DFT results

revPBE predicts that ordered Hf0.5Ti0.5S2 [P-4m2, no. 115] has an electron effective mass of 0.15 m_e.
HSE06@PBE gives h-BN [P63/mmc, no. 194] (+2% (0001) biaxial strain, out-of-plane dimension fixed) a calculated minimum direct energy gap of 4.658 eV. Measurements on BN (hexagonal (h-BN), P63/mmc) find a smallest direct gap of 6.45 eV (film, doped, 300 K, photocurrent excitation spectroscopy).
LDA gives InSc2AlN4 [P-4m2] (+0.75% biaxial strain in the (001) plane) (remark: doubtful) a hole effective mass mh* harmonically averaged over directions of 6.748 m_e.
PBE gives LaPt2B [P6222, no. 180] ((0001) biaxial strain, ε = +4.5%) a (0001) out-of-plane strain of -6.247 %.
PBE gives GeBi2SeTe3 [Imm2, no. 44] a ΔEf of -0.11 eV/atom.
PBE gives LaYRu4As4 [C2/m] a ΔEf of -0.72 eV/atom.
revTPSS predicts that Mg3O2Se [P-3m1, no. 164] (in the unit cell of Mg3O2S) has an average DOS within approximately ±0.2 eV of the Fermi level of 0.061 states/eV per atom.
PBEsol gives Y2InGaO6 [P-6m2] (+1% biaxial strain in the (10-10) plane) a calculated energy gap of 2.20 eV.
PBE gives CuAlTe2 [R-3m, no. 166] a ρ_calc of 6.306 g/cm3, an average nearest-neighbor distance ⟨dNN⟩ of 2.826 angstrom, a unit-cell edge length a of 4.016 angstrom, a lattice parameter c of 19.56 angstrom and a ⟨dNN⟩ (Cu site, 6-fold coordination) of 2.817 angstrom. Experimentally, CuAlTe2 (chalcopyrite, I-42d) has a density of 5.5 g/cm³.
PBEsol gives Zr2NbN3 [P-3m1, no. 164] (+2% (0001) biaxial strain, out-of-plane dimension fixed) an average DOS within approximately ±0.2 eV of the Fermi level of 0.387 states/eV per atom and an avg. in-plane stress (+ = tension) of 11.92 GPa.
r2SCAN gives LaCrGe3 [P63/mmc, no. 194] (-1.5% [11-20] uniaxial strain) a calculated energy gap of 0.00 eV. As measured, unstrained LaCrGe3 (hexagonal, P63/mmc) has a band gap of 0 eV (metallic, no gap).
LAK predicts that WCoAl [P3112, no. 151] has a V/N of 13.7 Å³ per atom.
PBEsol gives Ba3SrTa2O9 [P63/mmc] a V/N of 16.4 Å³ per atom. In experiments on Ba3SrTa2O9 (P63/mmc), the volume is 16.34 Å³/atom (diffraction).
PET-OMAD-S (machine-learned potential) gives Pb7SSe3Te3 [Cm, no. 8] (remark: without LO-TO splitting) a highest phonon wavenumber at q = 0 (without LO–TO splitting) of 161 cm^-1.
PBE predicts that SrZrGaSb [Amm2, no. 38] (-2% [100] uniaxial strain) has a V/N of 27.6 Å³ per atom.
PBE gives CoPtPdNi [Cmmm, no. 65] (+1.5% [001] uniaxial strain) a calculated energy gap of 0.00 eV.
PBE gives ordered Sc0.5In0.5N [P3m1, no. 156] a static εr of 13.3.
BLYP predicts that ZrSiO4 [F-43m, no. 216] has a V/N of 24.2 Å³ per atom. When ZrSiO4 (I41/amd) is measured, the volume is 10.94 Å³/atom (diffraction).
vdW-DF-cx predicts that NiPS3 [C2/m, no. 12] (+1% [100] uniaxial strain) (remark: not the ground state) has an average DOS within approximately ±0.2 eV of the Fermi level of 0.651 states/eV per atom, a spin polarisation near the Fermi level of 6.57 % and a maximum spin magnetic moment on a single atom of 0.835 Bohr magnetons. When unstrained NiPS3 (monoclinic layered honeycomb, C2/m) is measured, the ordered moment is 1.05 μB (for Ni, quoted from earlier experiment).
PBEsol predicts that wurtzite BeTe [P63mc] (-1.5% biaxial strain in the (0001) plane) has a calculated minimum direct energy gap of 2.951 eV. Measurements on unstrained BeTe (F-43m) find a smallest direct gap of 4.1 eV (298 K).
vdW-DF-C09 gives GeSb2S4 [R3m, no. 160] (under 6 GPa) a V/N of 20.7 Å³ per atom.
PBEsol predicts that PbGeO2 [Cmc21, no. 36] has a ΔEf of -1.05 eV/atom.
GLLB-SC predicts that AsNbO4 [Pna21, no. 33] has a hole effective mass mh* harmonically averaged over directions of 2.640 m_e.
PBE gives YSc4N5 [Immm, no. 71] a ΔEf of -1.84 eV/atom.